r²SCAN+SOC run on L12 TiPd3 in Pm-3m (remark: doubtful) finished: mean density of states in a window of roughly ±0.2 eV centred on EF = 0.315 states/eV per atom
PBE run on ScInN2 in #166, at 2 GPa finished: atomic volume = 12.1 Å3/atom
PBEsol run on TiCo in #221, -1.5% biaxial strain in the (001) plane finished: mean density of states in a window of roughly ±0.2 eV centred on EF = 1.186 states/eV per atom, mean Fermi velocity ⟨vF⟩ = 3.199 10⁵ m/s, spin polarization P close to the Fermi level = 6.99 %, maximum local spin moment = 0.536 μ_B, elastic strain energy = 2.367 meV per atom, half-trace of the in-plane stress tensor (compression negative) = -1.109 GPa
GLLB-SC run on B3NP2 in #44 finished: direction-averaged hole mass mh (harmonic mean) = 0.294 m_0
PBEsol run on rhombohedral Sb in #166, -0.5% biaxial strain in the (0001) plane (remark: without LO-TO splitting) finished: highest phonon wavenumber at q = 0 (without LO–TO splitting) = 140 cm-1; vs experiment: unstrained Sb (rhombohedral beta-phase (grey arsenic type), R-3m): highest zone-centre phonon = 149.2 cm⁻¹ (Raman spectroscopy)
PBEsol run on MgZnO2 in #6 finished: me* = 0.25 m_0
PBEsol run on Hf3Co3Ge2Si in P-62m (remark: doubtful) finished: maximum local spin moment = 0.145 μ_B
HSE06 run on tetragonal PbTiO3, -2.4% biaxial strain in the (001) plane finished: calculated band gap = 2.99 eV
HSE06 run on α-CsPbBr3 finished: calculated direct gap Eg,dir = 2.408 eV
rev-vdW-DF2 run on Ge2SSe in #11, -1.5% uniaxial strain along [010] (remark: doubtful) finished: direction-averaged hole mass mh (harmonic mean) = 0.490 m_0
PBE run on Pb2InNbO6 in Amm2, +1% biaxial strain in the (100) plane finished: maximum distance from O to its first-shell neighbors = 2.701 Å, lattice strain Δd/d0 of the (100) planes = -0.726 %
SCAN run on B2 MgAg in #221 finished: atomic volume = 17.5 Å3/atom; vs experiment: volume = 18.16 Å³/atom (diffraction)
r2SCAN run on YCrO3 in #62 (remark: not the ground state; doubtful) finished: me* = 1.58 m_0
r²SCAN+rVV10 run on Mg2AsBr in #160 (remark: doubtful) finished: direction-averaged hole mass mh (harmonic mean) = 0.345 m_0
LDA run on Cr2O3 in R-3c finished: maximum local spin moment = 2.189 μ_B; vs experiment: ordered moment = 2.76 μB (corundum, for Cr)
SevenNet-l3i5 (machine-learned potential) run on NiTa2 in #225 (remark: without LO-TO splitting) finished: highest phonon wavenumber at q = 0 (without LO–TO splitting) = 174 cm-1
SevenNet-l3i5 (machine-learned potential) run on In2GaAlS5O in #8, -3.6% uniaxial strain along [010] finished: elastic strain energy = 8.135 meV per atom, uniaxial stress σ (positive in tension) = -3.702 GPa
PBE run on Ta2W2MoN5 in #156, +2.4% biaxial strain in the (0001) plane finished: calculated band gap = 0.00 eV
r2SCAN run on orthorhombic ZnSb in #61, +2% uniaxial strain along [100] finished: softest optical mode frequency at q = 0 (negative if unstable) = 41.68 cm-1
rVV10 run on AsSb3 in #8 (remark: without LO-TO splitting) finished: highest phonon wavenumber at q = 0 (without LO–TO splitting) = 185 cm-1
rigid-ion Morse (force field) run on Ba3Ti2O7 in Fmm2 (remark: doubtful) finished: atomic volume = 14.3 Å3/atom
PBE run on TiCrC2 in P4/mmm (remark: not the ground state) finished: atomic volume = 9.4 Å3/atom
PBE+D3(BJ) run on TaTiS4 in #187 finished: mean density of states in a window of roughly ±0.2 eV centred on EF = 0.503 states/eV per atom
PET-MAD-S 1.6 (machine-learned potential) run on Ga3As2Sb in #119 finished: enthalpy of formation = -0.35 eV/atom